First-principles data

We ran DFT (r2SCAN) on Au4Cu3Pd [#123] and found that its volume per atom is 14.9 Å³ per atom.

When the (010) face of RuRbS2 [#15] is calculated with DFT (r2SCAN), the surface energy σ is 0.14 J/m2.

We ran r2SCANh on Sr3PbZr4(AsO4)8 [C2/m] (no spin) and found that its volume per atom is 15.0 Å³ per atom.

In the lab, TiCoO3 (R-3) shows a volume of 10.27 Å³/atom (diffraction). We ran DFT (r2SCAN) on TiCoO3 [#148] and found that its volume per atom is 10.2 Å³ per atom.

We ran DFT (r2SCAN) on HfGa2-type Al2Ti and found that its magnetization M is 0.00 μB per atom.

We ran r2SCANh on V2TiO4 [#2] and found that its theoretical band-gap energy is 1.23 eV.

We ran HSE06, as a correction to r2SCAN on the (101) face of ZnCa2Si2O7 [#113] and found that its depth of the HSE06 conduction band minimum below the vacuum level is 1.53 eV and its HSE06 ionization potential is 7.45 eV.

When YPd3Al2 [P63/mmc] is calculated with r2SCAN+rVV10, the formation energy from the elements is -0.95 eV/atom.